First-principles data

cubic SrTiO3 (Pm-3m), -3% uniaxial strain along [111] / rSCAN / me*: 0.60 m_e; vs lab value: SrTiO3 (Pm-3m): electron mass 1.8 mₑ (roughly, a density-of-states mass, at light doping, below 9 K, from the electronic specific heat, on Nb-doped single crystals)
Ag2InAlO4 (P-6m2) / PBE / me*: 0.40 m_e
InGa₅N₆ (Cm) / GLLB-SC / me*: 0.15 m_e
ordered Ge₀.₅Si₀.₅O₂ (I4̄), under uniaxial strain of -1% in the [100] direction / PBEsol / me*: 0.56 m_e
ordered Ba₀.₅Sr₀.₅TiO₃ (Pmm2), under uniaxial strain of +2.4% in the [001] direction / PBEsol / me*: 0.69 m_e
PbCd₄Se₅ (Imm2), ε_biax = -0.75% in the (010) plane / PBE / me*: 0.64 m_e
zinc-blende Si₀.₅Ge₀.₅, under uniaxial strain of -1% in the [111] direction / PBEsol (remark: doubtful: the k-points may have missed a band edge, or a crossing of bands) / me*: 0.27 m_e
ordered MoS₁.₅Se₀.₅, 2D sheet, ε_biax = +1% in plane / GFN1-xTB (tight binding) / me*: 0.54 m_e
NaCuS (P4/nmm), ε_biax = +2% in the (001) plane / WC / me*: 0.10 m_e
Sc2InAlN4 (R-3m) / PBE / me*: 0.53 m_e
cubic perovskite CsCdF₃ / WC / me*: 0.39 m_e
CdSn₂O₃ (C2/m), under uniaxial strain of -2.4% in the [010] direction / PBE / me*: 0.39 m_e
CuHgSBr (Pmma), ε_biax = +3% in the (100) plane / LDA (remark: doubtful: it relaxed to a cell whose proportions differ from the given one's by over 8%) / me*: 0.28 m_e
PNb₂VO₁₀ (Pm) / PBE (remark: doubtful) / me*: 3.57 m_e
ordered Sc₀.₈In₀.₂N (Immm), (010) biaxial strain, ε∥ = +1.6%, ε⊥ = 0 / PBE / me*: 0.33 m_e
RbLuS₂ (R3̄m), lattice fixed to that of CsLuS₂ / r2SCAN / me*: 0.54 m_e